Simulation summary

DFT-PBE run on Cu2ScAlO4 (space group P-1, No. 2), using the Cu2InAlO4 cell parameters finished: elastic Debye temperature = 515.6 K
PET-OMat-S (machine-learned potential) run on ordered InP0.75As0.25 (space group Cm, No. 8) finished: elastic Debye temperature = 275.1 K
DFT-PBEsol run on ZrNbC2 (space group P4/mmm, No. 123) finished: elastic Debye temperature = 760.5 K
DFT (LDA) run on ordered HgSe0.5Te0.5 (space group R3m, No. 160) (remark: doubtful) finished: elastic Debye temperature = 132.4 K
PET-MAD-S 1.6 (machine-learned potential) run on NbP (niobium monophosphide) (space group P-6m2, No. 187) finished: elastic Debye temperature = 547.7 K
DFT-PBEsol run on fcc palladium finished: elastic Debye temperature = 287.2 K; vs observed: Debye temperature = 275 K
SevenNet-l3i5 (machine-learned potential) run on SnSi5C6 (space group Cm, No. 8) finished: elastic Debye temperature = 789.2 K
GFN1-xTB (tight binding) run on ordered AlP0.5As0.25Sb0.25 (space group Pmm2, No. 25) finished: elastic Debye temperature = 340.5 K
DFT-PBEsol run on ScNi3 (space group Pm-3m, No. 221), using the ScPt3 cell parameters finished: elastic Debye temperature = 328.2 K
SevenNet-0 (machine-learned potential) run on WMo2N3 (space group P63/mmc) finished: elastic Debye temperature = 523.6 K
DFT-PBE run on YAl4N5 (space group I4/m, No. 87) finished: elastic Debye temperature = 796.8 K
DFT-PBE run on NaLiHg (space group P-6m2, No. 187), using the NaAuHg cell parameters finished: elastic Debye temperature = 145.2 K
rVV10 run on SnO (tin(II) oxide) (space group Pnma, No. 62) finished: elastic Debye temperature = 173.2 K; vs observed: SnO (amorphous): Debye temperature = 181 K (from Mössbauer recoil-free fraction, Mössbauer spectroscopy)
DFT-PBE run on RbKBrI (space group P4/mmm) finished: elastic Debye temperature = 129.6 K
SevenNet-l3i5 (machine-learned potential) run on zinc-blende scandium(III) nitride (space group F-43m, No. 216) finished: elastic Debye temperature = 508.2 K; vs observed: ScN (Fm-3m): Debye temperature = 721 K
PET-OMat-S (machine-learned potential) run on In2AlAs2Sb (space group Imm2, No. 44) finished: elastic Debye temperature = 245.5 K
AM05 run on alpha-elemental iron finished: elastic Debye temperature = 511.8 K; vs observed: Debye temperature = 467 K (α, bcc)
MACE-MPA-0 (machine-learned potential) run on CoFe (space group Pm-3m, No. 221) finished: elastic Debye temperature = 540.6 K
r²SCAN+rVV10 run on L12 MnPt3 finished: elastic Debye temperature = 322.4 K
DFT-PBE run on B2 AuMn (remark: not the ground state) finished: elastic Debye temperature = 222.9 K
DFT-PBEsol run on WSnS4 (space group Imma, No. 74) finished: elastic Debye temperature = 252.1 K
DFT-PBE run on In3PAs2 (space group Imm2, No. 44) (remark: doubtful) finished: elastic Debye temperature = 247.4 K
DFT-PBEsol run on HfNbC2 (space group P4/mmm) finished: elastic Debye temperature = 644.7 K
vdW-DF2 run on HgPbS2 (space group P4/mmm, No. 123) finished: elastic Debye temperature = 193.6 K
GFN1-xTB (tight binding) run on ordered Ga0.75Al0.25Sb0.25As0.75 (space group Pm, No. 6) finished: elastic Debye temperature = 265.4 K
DFT-PBE run on InTe (indium(II) telluride) (space group P63/mmc, No. 194) finished: elastic Debye temperature = 191.3 K; vs observed: InTe (I4/mcm): Debye temperature = 169 K (single crystal, calorimetric, T^3 term of the specific heat)
SevenNet-l3i5 (machine-learned potential) run on SnSi5Ge6 (space group C2) finished: elastic Debye temperature = 331.6 K
DFT-PBE run on NiCuAl2 (space group P4/mmm, No. 123) finished: elastic Debye temperature = 468.1 K
DFT-PBE run on BeZnS2 (space group I-42d) finished: elastic Debye temperature = 478.9 K
DFT-PBE run on HfTiN2 (space group P4/mmm) finished: elastic Debye temperature = 628.5 K
DFT-r2SCAN run on Ge3SSeTe (space group P3m1) finished: elastic Debye temperature = 236.5 K
DFT-PBEsol run on Ag2Sc2TeSe3 (space group Fmm2), on the lattice of Ag2In2TeSe3 finished: elastic Debye temperature = 137.3 K